Simulation summary

| Compound | Symmetry | System | measured | Functional | Remark | Result |
|---|---|---|---|---|---|---|
| TiTaRu2 | Fm-3m | external pressure of 3 GPa | - | DFT (PBE) | without LO-TO splitting | highest zone-center phonon frequency 218 cm-1 |
| Mg4Se3S | Pm-3m | sheared by +1.2% between the [001] and [110] axes | - | rev-vdW-DF2 | - | energy relative to the unstrained cell 0.422 meV/atom; shear stress 0.569 GPa |
| CoIn3 | P4_2/mnm | under biaxial strain of +0.75% in the (001) plane | unstrained CoIn3 (P42/mnm): a = 6.828, c = 7.091 Å (single crystal, single-crystal XRD) | DFT (PBEsol) | - | lattice constant a 6.820 Å; lattice constant c 6.954 Å; density 8.283 g/cm³; mean distance to the nearest neighbour 2.593 Å; shortest distance from Co to its first shell of neighbours 2.593 Å; longest distance from Co to its first shell of neighbours 2.907 Å |
| ScGa2Al3N6 | P3m1 | - | - | DFT-LDA | - | hole mass (harmonic mean over directions) 0.896 m_e |
| AlNbC2 | P3m1 | - | - | PET-OMat-S (machine-learned potential) | without LO-TO splitting | highest zone-center phonon frequency 653 cm-1 |
| HMnO2 | Pnma | Pnma starting geometry | - | r2SCAN meta-GGA | not the ground state | net magnetic moment 1.00 μB/atom |
| Cd4Se3Te | P3m1 | +2.4% biaxial strain in the (0001) plane | - | DFT (PBE) | - | volume 32.3 Å³/atom |
| SnWO5 | Pmn2_1 | -3.6% [001] uniaxial strain | - | DFT (PBEsol) | - | mean electron effective mass 0.72 m_e |